Calculations on tetragonal calcium manganese arsenide CaMnAs2 [I4/mmm] (at 1.5 GPa) with DFT-PBEsol yield an atomic volume of 19 A^3/atom. With vdW-DF-cx, we obtain for cubic intermetallic Fe2MnPd [Fm-3m] (at 10 GPa) a DOS within ~0.2 eV of E_F of 1.757 states/eV per atom, an average electron speed at the Fermi level of 1.664 10⁵ m/s, a DOS spin polarization near E_F of -12.74 % and a largest local spin magnetic moment μ_spin of 2.481 μ_B. Calculations on Hf4IrRh3As4 [P-43m] with PET-OMAD-S+D3(BJ) (machine-learned potential) yield a B_0 of 185 GPa. With DFT-r2SCAN, we obtain for orthorhombic intermetallic Y2Pt [Pnma] (-2% biaxial strain in the (100) plane) a lattice constant a of 7.314 angstrom, a b lattice parameter of 4.695 angstrom, a c-axis length of 8.644 angstrom, a ρ_calc of 8.344 g/cm^3, a mean nearest-neighbour distance of 2.850 angstrom and a shortest Y–neighbor distance in the first coordination shell of 2.823 angstrom. With DFT-PBEsol, we obtain for EuCo4P3 [P4/mmm] (-1% biaxial strain in the (001) plane) a DOS within ~0.2 eV of E_F of 0.560 states/eV per atom, a DOS spin polarization near E_F of 22.99 %, a largest local spin magnetic moment μ_spin of 6.668 μ_B, a strain energy per atom of 2.355 meV atom⁻¹ and an avg. in-plane stress (+ = tension) of -3.033 GPa. Calculations on B19 MoRh (-2.4% uniaxial strain along [100]) with PET-MAD-S 1.6 (machine-learned potential) yield a strain energy per atom of 10.17 meV atom⁻¹ and a σ (uniaxial, tension positive) of -9.377 GPa. Calculations on cubic lead iron niobium oxide Pb2FeNbO6 [Fm-3m] with LAK (remark: not the ground state) yield a total magnetic moment per atom of 0.5 μ_B/atom. With DFT-HSE06, we obtain for MoIrRu3Ni3 [P-4m2] a ΔE_f of 0.1 eV per atom. With PET-OMat-S (machine-learned potential), we obtain for tetragonal intermetallic MgMnRu4Ga2 [P4/mmm] a Hill-averaged shear modulus G_H of 84.87 GPa, a Young's modulus E in the Hill approximation of 221.1 GPa, a stiffness matrix element C11 of 326.5 GPa, a stiffness matrix element C12 of 92.79 GPa, a stiffness matrix element C13 of 149.2 GPa and a stiffness matrix element C33 of 245.3 GPa. Calculations on cubic intermetallic Cu4Cd3SnBi4 [P-43m] with PBEsol+D3(BJ) yield a DOS within ~0.4 eV of E_F of 0.358 states/eV per atom. Calculations on orthorhombic Hg1 S3 Se2 Zn4 [Imm2] (-1.2% biaxial strain in the (100) plane) with DFT-PBEsol yield an atomic volume of 21 A^3/atom. Calculations on tetragonal intermetallic Nb2Sn [I4/mmm] with DFT (LDA) yield an atomic volume of 18 A^3/atom. With r2SCAN0, we obtain for tetragonal cesium thallium chloride Cs2TlCl5 [I4mm] (-0.75% uniaxial strain along [110]) an atomic volume of 37 A^3/atom. As measured, unstrained Cs2TlCl5 (Pnma) has a volume of 32.49 Å³/atom (diffraction). Calculations on tetragonal sodium lanthanum zirconium oxide NaLaZr2O6 [P4/mmm] with DFT-PBEsol yield an atomic volume of 14 A^3/atom. Calculations on tetragonal intermetallic Sc3Cu4 [I4/mmm] (+0.8% biaxial strain in the (001) plane) with DFT-r2SCAN yield a total magnetic moment per atom of 0.1 μ_B/atom. With TASK, we obtain for hexagonal Cl2 I1 Li1 [P6_3/mmc] (at 0.5 GPa) an onset energy of strong light absorption (abs. coeff. 10/μm) of 4.173 eV, a reflectance at 589 nm of 10.85 %, an optical constant n at 589 nm of 1.983, an extinction coefficient κ (λ = 589 nm) of 0.009, an optical constant n at 193 nm of 1.080 and an extinction coefficient κ (λ = 193 nm) of 0.483. Calculations on Fe2Ni7 [P-62m] with PET-OMat-S (machine-learned potential) yield a ΔE_f of 0.0 eV per atom. With SevenNet-l3i5 (machine-learned potential), we obtain for tetragonal zirconium niobium germanide Zr2NbGe2 [P4/mbm] a Hill-averaged shear modulus G_H of 52.19 GPa, a Young's modulus E in the Hill approximation of 139.6 GPa, a stiffness matrix element C11 of 206.7 GPa, a stiffness matrix element C12 of 119.3 GPa, a stiffness matrix element C13 of 108.5 GPa and a stiffness matrix element C33 of 199.1 GPa. With DFT-r2SCAN, we obtain for tetragonal intermetallic TiCr2Ag9 [P4/mmm] a DOS within ~0.4 eV of E_F of 0.476 states/eV per atom, a DOS spin polarization near E_F of 18.02 %, a Hill-averaged shear modulus G_H of 24.04 GPa, a Young's modulus E in the Hill approximation of 66.73 GPa, a stiffness matrix element C11 of 112.8 GPa and a stiffness matrix element C12 of 93.08 GPa. With rev-vdW-DF2, we obtain for triclinic Hg4 S1 Se3 [P-1] (remark: doubtful: the cells may differ in a second way, such as a distortion that only some of them made, so their differences needn't come from the stated change) a reflectance at 589 nm of 39.71 %. With PBEsol+D3, we obtain for cubic tin arsenide Sn3As4 [P-43m] (at 3 GPa) a theoretical E_g of 0.3 eV. Calculations on hexagonal intermetallic UGa [P-6m2] with DFT-HSE06 (remark: doubtful) yield a largest local spin magnetic moment μ_spin of 1.809 μ_B and an energy difference ΔE with respect to the Cmmm phase of -116.4 meV atom⁻¹. Calculations on monoclinic hafnium zirconium vanadium nitride HfZr2VN4 [C2] (spins ferromagnetic) with HISS yield a DOS within ~0.4 eV of E_F of 0.193 states/eV per atom, a DOS spin polarization near E_F of -7.02 % and a largest local spin magnetic moment μ_spin of 2.250 μ_B. With DFT-PBEsol, we obtain for MgCoNi3O8 [R-3m] (-1.5% biaxial strain in the (11-20) plane) a theoretical E_g of 0.0 eV.